Br-terminated Si(111), reaction H(g) + Br* → HBr(g) (abstraction by a radical) at a surface Si atom, 1.15 nm² cell
functional: HSE06-D3(BJ)//r²SCAN+rVV10
remark: not checked against measurements
adsorption energy before reaction (negative if bound): -0.32 eV
ΔE_rxn from the separated reactants to the separated products: -0.32 eV
energy of reaction from isolated reactants to adsorbed products, before any product desorbs: -0.69 eV
desorption energy E_des (gaseous product): 0.37 eV

La_Hf–V_O defect pair at a 90° head-to-tail domain wall on the (011) plane of ferroelectric Hf0.5Zr0.5O2 (Pca21), a twin that exchanges b and c, by the operation (a,c,b), cations ordered in planes that alternate along a, charge +1, defect at (0, 0, 0) and (0.25, -0.25, -0.25) of the non-polar parent's cell, 3-fold O site, one defect per 75 Å² of wall
functional: LDA on r²SCAN+rVV10 geometries
remark: not checked against measurements; the periodic cell distorts the wall's potential step; the wall slides freely from some places; uncorrected for its images' field, which can attract the wall
defect-to-DW binding energy (positive means attraction): 0.641 eV

hydroxylated monoclinic HfO2(001) (bridging OH density 7.6 nm⁻²), band of the O-H stretch of OH bonded to two Hf (one mode per cell) at the reacting site after the step O-H* + HfCl4 → O-HfCl3* + HCl, 1.1 nm² cell
functional: r²SCAN+rVV10
remark: such values missed their lab check in r2SCAN+rVV10; the product may have lower forms
harmonic wavenumber: 3821 cm-1
anharmonic frequency (Morse estimate): 3633 cm-1
harmonic band position after H → D exchange: 2782 cm-1

clean TiN(100), tricarbonyl(2,3-dimethylbutadiene)ruthenium adsorbed on a full inhibitor layer of aniline (bound by aniline → C6H6N* + ½ H2; 4.5 per nm²), 1.78 nm² cell
functional: r²SCAN+rVV10
remark: its electronic state is in doubt
shortest distance from the molecule's H to an inhibitor's C: 2.64 Å
vertical distance of the precursor's Ru above the undisturbed layer's highest heavy atom: 3.8 Å
net charge of the adsorbed molecule by Bader charge analysis: -0.01 e

adsorbate-free (100) surface of Si0.5Ge0.5 with p(2×2)-ordered tilted dimers, C atom (bonded to 3 F and C; one of 2 alike) of intact adsorbed hexafluoroacetylacetone (enol), coverage 0.82 per nm²
functional: PBEsol ΔSCF on r²SCAN+rVV10 geometries
remark: not checked against measurements; one random arrangement of the alloy; less sure, as electrons probably drifted into a level that the hole pulls down
C 1s photoelectron binding-energy shift ΔEb measured from the C of a free hexafluoroacetylacetone (Hhfac) molecule that is bonded to 3 F and C at heavy-atom distances of 1.34, 1.34, 1.34 and 1.52 Å: -2.33 eV

(001)-oriented rock-salt MgO/BeO superlattice, 5 and 1 cation planes in turn, stress-free, space group P21
functional: r²SCAN+rVV10
remark: not checked against measurements; functionals give different space groups
O character of the VBM: 0.97
O contribution to the conduction band minimum: 0.49
Mg contribution to the conduction band minimum: 0.37
Be contribution to the conduction band minimum: 0.14

3C-carborundum, Fe interstitial defect (Fe_i), charge +2, no free-carrier scattering, 1e20 defects/cm³, 300 K, relaxation-time approximation
functional: r²SCAN + T-matrix and Boltzmann transport
remark: this method missed its lab check on dopants that give free carriers; the defect's scattering is probably a little low; may not be converged in the phonon mesh
phonon frequency at 50% thermal conductivity accumulation: 2.9 THz
mean free path below which phonons carry 50% of the heat: 930 nm

electron-induced dipolar dissociation of gaseous CFClI into F⁻ and CClI⁺
functional: PBE0-D3(BJ)//ωB97X-D3(BJ)
remark: not checked against measurements
Eth (thermochemical, 0 K): 9.60 eV

a-InGaZnO4, O atom (bonded to 3 Ga; 2.61 Å from the defect) at an O vacancy holding two H (charge +2; as one H on metal and a hydroxyl; the missing O was bonded to 1 In and 2 Ga; nearest metals Ga at 1.9 Å, Ga at 2.1 Å, In at 2.3 Å, Zn at 2.9 Å and Zn at 3.1 Å)
functional: r2SCAN
remark: such values missed their lab check; a learned potential made the glass; includes a lasting rearrangement of the glass
NQCC C_Q for ¹⁷O: 5.59 MHz
asymmetry parameter η of the electric field gradient tensor: 0.30

clean Ge(001)-2×1 with −1.5% in-plane biaxial strain, reaction PH3(g) → PH2* + H* (dissociative adsorption) at the two atoms of one dimer (bare Ge and bare Ge), 2.48 nm² cell
functional: r²SCAN+rVV10
TS distance between the P and Ge atoms that become bonded: 2.35 Å
TS distance between the H and Ge atoms that become bonded: 1.94 Å
TS bond length of the P–H bond that is cleaved: 1.65 Å
lower bound on the imaginary frequency of the transition state: 887 cm-1

amorphous Al2O3 with 7.2 OH/nm², reaction Mo(MeCp)(CO)2(NO) → Mo(MeCp)(CO)(NO)* + CO (Mo(MeCp)(CO)2(NO) = dicarbonyl(methylcyclopentadienyl)(nitrosyl)molybdenum) at a full inhibitor layer of acetylacetone (enol) (bound by Hacac + OH* → C5H7O2* + H2O; 3.6 per nm²), 1.11 nm² cell
functional: HSE06-D3(BJ)//r²SCAN+rVV10
remark: not checked against measurements; a surface atom is drawn up, over an unknown barrier; one patch of a glass that a learned potential made; the slab has a lower form
reaction energy before product desorption, relative to the separated reactants: 1.29 eV
ΔE_rxn (separated reactants → separated products): 1.45 eV

amorphous Al2O3/amorphous InGaZnO4 heterostructure, O atom (bonded to 3 Al at 1.73 to 1.94 Å; 2.5 Å from the defect's centre; 5.1 Å into the amorphous Al2O3 from the interface) at an O vacancy (charge +2; 5.1 Å into the amorphous Al2O3 from the interface) in a stack
functional: HSE06 ΔSCF
remark: atoms' shifts narrowly missed their lab check; one small model of the interface; includes a wider rearrangement of the stack
O 1s core-level shift relative to the same atom in the defect-free structure: 1.01 eV

ZrO2 (amorphous), one Ne atom, at one cell's lowest site, centred 2.38 Å from the nearest atom of the undisturbed glass, closest contact Ne to Zr 2.52 Å, at rest
functional: r²SCAN+rVV10
remark: a learned potential made the glass
guest harm. vib. freq. (highest, glass fixed): 250 cm-1
harmonic wavenumber ν̃ of the 2nd highest guest mode in a rigid glass matrix: 200 cm-1
3rd largest harmonic wavenumber of the guest species with the host immobilized: 160 cm-1

reaction [Bi(H2O)8]³⁺ + Cl⁻ ⇌ [BiCl(H2O)7]²⁺ + H2O in aqueous solution
functional: PBE0-D3(BJ)/SMD//B3LYP-D4 with 12 explicit outer waters
remark: the same calculation in ωB97M-V/SMD missed its lab check; the method's mean absolute error on like measurements is 2.2 log units
log10 of the association constant at 25 °C: 1.3

SiCH2CHCH2* → CH2CHCH2* + Si* step on the Ni-terminated δ-Ni2Si(100) slab (axes b < a < c)
functional: rev-vdW-DF2
carbon-silicon distance in the activated complex (bond being broken): 2.52 Å
magnitude of the TS imaginary frequency with the slab atoms held fixed: 238 cm-1
Q_ads^TS (Bader, net): 0.12 e
ZPVE correction to the forward barrier height: -0.07 eV

•Ge≡Ge3 defect near the Al2O3/Ge(001) interface, 0.7 Å into the Ge from interface 1, the upper (001) face of Ge against Al2O3, total charge 0, reaction: Ge-H → bare Ge + H in a nearby bond
functional: r2SCAN
remark: one path at one site in one model; the bonds that change differ from those named; may include a change elsewhere in the stack; more than one step, with one saddle converged; only H's modes are counted; not checked against measurements
ZPE correction to the forward barrier (H): -0.077 eV
change in forward barrier height due to zero-point energy, deuterated: -0.054 eV
ΔE_ZPE,rev (H): -0.076 eV
zero-point contribution to the barrier of the back reaction with deuterium: -0.054 eV
zero-point energy contribution to ΔE of reaction, with hydrogen: 0.000 eV
reaction ZPE change, products minus reactants, with D: 0.000 eV

gallium mononitride, Na incorporated on the Ga sublattice (Na_Ga), charge -1, spin 1/2, about Cs symmetry, nucleus: Ga with 4 N at 1.93 to 1.95 Å, 1.95 Å from the atom with the most spin
functional: PBEsol on HSE06 geometries
nuclear quadrupole coupling constant (NQCC) of gallium-69: 11.3 MHz
site spin magnetisation (Voronoi-cell integration): 0.000 electrons

clean (111) surface of platinum, full inhibitor layer of butanethiol (bound by BuSH → C4H9S* + ½ H2), 1.67 nm² cell, 5.4 molecules per nm²
functional: RPBE//r²SCAN+rVV10
remark: r2SCAN+rVV10 missed its lab check on layers' densities and losses
mean reaction energy per molecule: -0.06 eV
reaction energy for refilling the vacancy left by the most weakly bound molecule: 0.63 eV

hexagonal trisilicon tetranitride (space group No. 176), β-Si3N4-type structure, in tension along [2-1-10], other stresses relaxed
functional: r2SCAN
lateral strain in the [0001] direction at 1% elongation: -0.1 %
lateral strain in the [0001] direction at 2.5% elongation: -0.3 %
lateral strain in the [0001] direction at 5% elongation: -0.5 %
lateral strain in the [0001] direction at 7.5% elongation: -0.6 %
lateral strain in the [0001] direction at 10% elongation: -0.7 %
lateral strain in the [0001] direction at 12.5% elongation: -0.8 %

the gas-phase reaction Zn(C2H5)I → ZnI + C2H5
functional: r²SCAN+rVV10//PBE0-D3(BJ)
remark: not checked against measurements
reaction enthalpy ΔrH at T = 298 K: 254.8 kJ/mol

gas-phase dissociation c-C4F7 → C4F6 (SMILES FC1(F)[C]C(F)(F)C1(F)F) + F, parent molecule: heptafluorocyclobutyl radical
functional: r²SCAN-D4//ωB97X-D3(BJ)
remark: not checked against measurements
bond cleavage energy at 0 K: 5.18 eV

bond scission of adsorbed Rh(CH2CHCH2)3 that gives Rh(CH2CHCH2)2(CH2CHCH)* and H* on rhodium (111)
functional: rev-vdW-DF2
remark: it probably has a faster way to split
carbon-hydrogen distance in the activated complex (bond being broken): 1.57 Å
magnitude of the TS imaginary frequency with the slab atoms held fixed: 832 cm-1
Q_ads^TS (Bader, net): 0.08 e
ZPVE correction to the forward barrier height: -0.21 eV

amorphous In-Ga mixed oxide with a molar In-to-Ga ratio of 3:1, Ga atom (bonded to 5 O; 3.84 Å from the defect) at an O vacancy (charge +2; the missing O was bonded to 3 In and 1 Ga; nearest metals Ga at 1.9 Å, In at 2.3 Å, In at 2.5 Å, In at 2.5 Å and In at 3.4 Å)
functional: r2SCAN
remark: such values missed their lab check; a learned potential made the glass; includes a lasting rearrangement of the glass
⁷¹Ga quadrupolar coupling constant C_Q: 17.3 MHz
asymmetry parameter η of the electric field gradient tensor: 0.61

cubic nickel monoaluminide (320) surface (space group No. 221), unreconstructed, vicinal to (110), lowest-energy edge termination in PBEsol at midway chemical potentials, whose least coordinated atom is Al with 8 neighbours, with 0.5 more Al atoms per period than the crystal and its terraces would have
functional: r²SCAN+rVV10 on rescaled PBEsol geometries
remark: not checked against measurements
workfunction: 4.57 eV
experiment: NiAl (Pm-3m): work function = 4.8 eV (single crystal, (110) face)